| Crystal | Symmetry | Case | experiment | Functional | Remark | Result |
|---|---|---|---|---|---|---|
| In2Bi | Fm-3m, cubic | - | - | PET-OMat-S (machine-learned potential) | - | volume 35.2 Å³/atom |
| Pt7Ni | Fm-3m, cubic | -1% uniaxial deformation along [111] | - | DFT-HSE06 | - | density of states within about 0.2 eV of the Fermi level 0.545 states/eV per atom; spin polarisation near the Fermi level -11.22 %; largest spin moment on one atom 1.520 μB |
| CaAg2S2 | I4_1/amd, tetragonal | - | - | DFT-HSE06 | - | density 4.826 g/cm³; mean distance to the nearest neighbour 2.484 Å; lattice constant a 5.914 Å; lattice constant c 12.59 Å; mean distance from the Ca site to its 6 nearest neighbours 2.927 Å |
| aluminium monotelluride (AlTe) | C2/m, monoclinic | - | - | r²SCAN+D3(BJ) | - | density 4.079 g/cm³; mean distance to the nearest neighbour 2.603 Å; lattice constant a 18.00 Å; lattice constant b 4.091 Å; lattice constant c 10.71 Å; β of the conventional cell 106.7 ° |
| ordered LaZnSi0.25Ge0.75 | C2, monoclinic | - | - | PET-MAD-S 1.6 (machine-learned potential) | - | bulk modulus 61 GPa |
| CaSnSb2O8 | Cmmm | - | - | DFT-HSE06 | - | theoretical smallest direct gap 2.482 eV |
| MoPt2-type VNi2 | - | ε_biax = +1.2% in the (001) plane | unstrained VNi2 (Immm): volume 11.57 Å³/atom (diffraction) | DFT-r2SCAN | - | volume 11.3 Å³/atom |
| BaAlInPo4 | P4222 | - | - | SCAN | doubtful: it includes the strain energy of another functional's geometry | energy relative to the I222 order 2.149 meV/atom |
| Ba2NiAl | R3m, rhombohedral | cell parameters taken from Ba2IrAl | - | DFT-PBEsol | - | mean distance to the nearest neighbour 2.911 Å; mean distance from the Ni site to its 3 nearest neighbours 2.507 Å |
| LiAgAlInS4 | I-4 | +1.5% shear strain between [001] and [100] | - | GW (G0W0@HSE06) | - | theoretical band gap 3.56 eV |
| Ru2Nb2C3 | C2/m, monoclinic | ε_biax = -1% in the (010) plane | - | DFT-PBEsol | - | density of states within about 0.2 eV of the Fermi level 0.355 states/eV per atom; energy relative to the unstrained cell 3.134 meV/atom; mean in-plane stress, positive in tension -4.086 GPa |
| Sr2TiPtO6 | P4/mbm, tetragonal | - | - | DFT-r2SCAN | - | formation energy -2.61 eV/atom |
| Ti2NbGe2 | P4/mbm, tetragonal | - | - | DFT-r2SCAN | - | volume 16.1 Å³/atom |
| PbZn5S6 | P3m1, trigonal | - | - | DFT-PBEsol | - | density 4.759 g/cm³; mean distance to the nearest neighbour 2.359 Å; lattice constant a 3.828 Å; lattice constant c 19.98 Å; mean distance from the Zn site to its 4 nearest neighbours 2.332 Å |
| In5AlP5Sb | Pmm2, orthorhombic | +2% uniaxial deformation along [100] | - | MACE-MPA-0 (machine-learned potential) | - | volume 27.1 Å³/atom |
| Au5Ge | R32, rhombohedral | - | - | r²SCAN-L | - | density of states within about 0.2 eV of the Fermi level 0.284 states/eV per atom |